Calculations on PdAsSe in P213 with r2SCAN yield a density of 7.457 g/cm³, a mean distance to the nearest neighbour of 2.462 Å, a lattice constant a of 6.143 Å and a mean distance from the As site to its 4 nearest neighbours of 2.501 Å. Experiment gives it a = 6.095 Å (X-ray diffraction). Experiment gives PdAsSe (kalungaite, Pa-3) a density of 7.59 g/cm³ (calculated from X-ray cell, natural mineral). Calculations on VHfS2Se2 in P-3m1 with rev-vdW-DF2 yield a density of 5.936 g/cm³, a mean distance to the nearest neighbour of 2.522 Å, a lattice constant a of 3.508 Å, a lattice constant c of 11.85 Å and a mean distance from the Hf site to its 6 nearest neighbours of 2.523 Å. With r2SCAN, we obtain for Sc4SiSe2S in Cmmm a density of 4.165 g/cm³ and a mean distance to the nearest neighbour of 2.679 Å. Calculations on C4H10N2S4 in P21/c with r²SCAN+D3(BJ) yield a density of 1.459 g/cm³, a mean distance to the nearest neighbour of 1.218 Å, a lattice constant a of 4.066 Å, a lattice constant b of 9.323 Å, a lattice constant c of 12.90 Å and a β of the conventional cell of 93.58 °. Calculations on RaSrCaFeS6 in F-43m (spins antiparallel between neighbouring (001) planes) with PBEsol yield a density of 4.399 g/cm³ and a mean distance to the nearest neighbour of 2.509 Å. Calculations on Ba3Au2Hg2Sb4 in P-3m1 with r2SCAN yield a density of 8.009 g/cm³, a mean distance to the nearest neighbour of 3.019 Å, a lattice constant a of 4.817 Å, a lattice constant c of 17.48 Å and a mean distance from the Ba site to its first shell of neighbours of 3.772 Å. Calculations on B2 CoGa in Pm-3m (+1.2% uniaxial strain along [001]) with r2SCAN yield a density of 9.262 g/cm³, a mean distance to the nearest neighbour of 2.465 Å, a shortest distance from Co to its first shell of neighbours of 2.465 Å, a longest distance from Co to its first shell of neighbours of 2.465 Å and a mean transverse strain of -0.466 %. With PBEsol, we obtain for Tl2LiMnH6 in P-3m1 (at 2 GPa) a density of 7.405 g/cm³, a mean distance to the nearest neighbour of 1.852 Å, a shortest distance from Tl to its first shell of neighbours of 2.521 Å, a longest distance from Tl to its first shell of neighbours of 2.735 Å and a change in volume of -7.769 %.